Computed values

With HSE06, we obtain for CoNbTa [Fmmm] a calculated E_g of 0.00 eV.

Calculations on BaCu2GeS4 [P3_121] (-0.8% biaxial strain in the (0001) plane) with revPBE0 yield a calculated E_g of 3.24 eV. In the lab, unstrained BaCu2GeS4 (P3121) shows a band gap of 2.49 eV (UV-vis diffuse reflectance).

Calculations on In4N5Sc [I4/m] with HSE06 yield a calculated E_g of 1.72 eV.

With PBEsol+DMFT, we obtain for HgMn3S3Te [Pmm2] (remark: not the ground state) a calculated E_g of 1.15 eV.

With HSE06, we obtain for Mo4Nb2W3 [P-3m1] (-1% biaxial strain in the (0001) plane) a calculated E_g of 0.00 eV.

With HISS+SOC, we obtain for Ge3S4Se2 [P3m1] a calculated E_g of 0.65 eV.

With PBEsol, we obtain for GaZnZr2 [P4/mmm] (on the lattice of Zr2ZnAl) a calculated E_g of 0.00 eV.

Calculations on TiPtPd2 [P4/mmm] with PBEsol+DMFT yield a calculated E_g of 0.00 eV.

With r2SCAN-L, we obtain for copper metasilicate (CuSiO3) [Pmma] (+0.5% biaxial strain in the (001) plane) (remark: not the ground state) a calculated E_g of 0.90 eV. In the lab, unstrained CuSiO3 (dehydrated dioptase, R-3) shows a band gap of 3.52 eV (powder, 300 K, UV-VIS reflectance).

With HSE06, we obtain for GeO8Sn3 [P-4m2] (+1% biaxial strain in the (110) plane) a calculated E_g of 2.73 eV.

Calculations on Ag2In2MgSr [P-3m1] (+1.5% shear strain between [1-100] and [0001]) with HSE06 yield a calculated E_g of 0.00 eV.

With MS2, we obtain for AlAs2In3Sb2 [P3m1] a calculated E_g of 0.00 eV.

With PBEsol, we obtain for Ga2P4SiZn [I-42m] a calculated E_g of 1.35 eV.

With HISS, we obtain for thallium hexafluoroantimonate (TlSbF6) [C2/m] a calculated E_g of 5.96 eV.

With HSE06, we obtain for GeSiTa2Ti2 [P4mm] a calculated E_g of 0.00 eV.

Calculations on GaB2P3 [P3m1] (at 8 GPa) with B3PW91 yield a calculated E_g of 0.97 eV.

Calculations on S5Sr4Zn [I4/mmm] with HSE06 yield a calculated E_g of 2.49 eV.

Calculations on Mo2Rh [Cmme] with HISS yield a calculated E_g of 0.00 eV.

Calculations on LiSe2Y [R-3m] (on the lattice of LiYS2) with LMBJ yield a calculated E_g of 1.45 eV.

Calculations on open-framework Si (Si24) [Cmcm] (+1.12% shear strain between [010] and [001]) with RS-DDH yield a calculated E_g of 0.93 eV. Measurements on unstrained Si (Si24, orthorhombic, Cmcm) find a band gap of 1.3 eV (direct, approximate value).

With HISS+SOC, we obtain for As2BaPt [P2/m] a calculated E_g of 0.00 eV.

With HSE06, we obtain for AlBN2 [Pmn2_1] (+3% biaxial strain in the (100) plane) a calculated E_g of 5.18 eV.

Calculations on Mg3BN3 [P4/mmm] (-1.2% uniaxial strain along [110]) with M06 yield a calculated E_g of 2.46 eV.

Calculations on ScSbSe3 [P21/m] with r²SCAN yield a calculated E_g of 0.85 eV.

With PBEsol, we obtain for NaKSeO4 [I-4] a calculated E_g of 3.95 eV.

Calculations on CuHfInNi [F-43m] (-3% biaxial strain in the (001) plane) with HSE06 yield a calculated E_g of 0.00 eV.

With AM05, we obtain for ZnIn3SbTe4 [P1] (on the lattice of ZnIn3AsTe4) a calculated E_g of 0.80 eV.

With r2SCAN+SOC, we obtain for Ag4FH3 [I4/mmm] a calculated E_g of 0.00 eV.

With HSE06+D3, we obtain for TeAsCl [P63mc] (+2.4% uniaxial strain along [1-100]) a calculated E_g of 1.68 eV.

Calculations on Sn3Ge2SiN8 [R3m] (at 1.5 GPa) with HSE06 yield a calculated E_g of 2.07 eV.

With HSE06+D3(BJ), we obtain for In4SSe3 [R3m] (at 1 GPa) a calculated E_g of 1.28 eV.

With TASK, we obtain for Cd2HgSe4Zn [Cm] (-0.8% biaxial strain in the (001) plane) a calculated E_g of 1.39 eV.